skippenite (Bi2Se2Te) [R-3m], +0.75% biaxial strain in the (0001) plane by rVV10 (remark: without LO-TO splitting) → highest zone-center phonon frequency 156 cm⁻¹ [expt.: unstrained Bi2Se2Te (rhombohedral tetradymite-type, R-3m): highest zone-centre phonon = 159 cm⁻¹ (300 K, polarised micro-Raman)]